Computed values

compound; symmetry; case; theory; remark; result; experiment
Ca2TiSnO6; R3; -; r²SCAN+rVV10; doubtful; orientationally averaged effective hole mass (harmonic average) 2.391 m_e; -
Al2GaAs2Sb; Cm, No. 8; -; GGA-PBE; -; "orientationally averaged effective hole mass (harmonic average) 0.137 m_e; shear modulus (VRH average) 35.41 GPa; Hill-averaged Young's modulus 88.48 GPa; VRH Poisson's ratio 0.249; empirically predicted hardness H_V 5.346 GPa"; -
Ge3Si3P4As2; Cm, No. 8; -; r²SCAN+D3(BJ); -; orientationally averaged effective hole mass (harmonic average) 0.321 m_e; -
WS2; P63/mmc, No. 194; -; GGA-PBE; -; orientationally averaged effective hole mass (harmonic average) 0.621 m_e; WS2 (single layer, P63/mmc): hole mass 0.4 m_e (monolayer, film, 110 K, ARPES)
Mg7CdS4Te2Se2; Pm; -; GGA-PBEsol; -; "orientationally averaged effective hole mass (harmonic average) 0.507 m_e; ΔE_mix vs. Pm Cd4S2TeSe and Pm Mg4S2TeSe 4.492 meV/atom"; -
BiAgTeCl2; Cmcm, No. 63; -; LDA; doubtful; orientationally averaged effective hole mass (harmonic average) 1.105 m_e; -
ordered SnS0.5Se1.5; Pm, No. 6; two-dimensional structure, 2-layer slab; r²SCAN+rVV10; -; orientationally averaged effective hole mass (harmonic average) 0.400 m_e; -
ordered PbS0.8Se0.2; C2/m, No. 12; -; PW91; doubtful; orientationally averaged effective hole mass (harmonic average) 0.131 m_e; -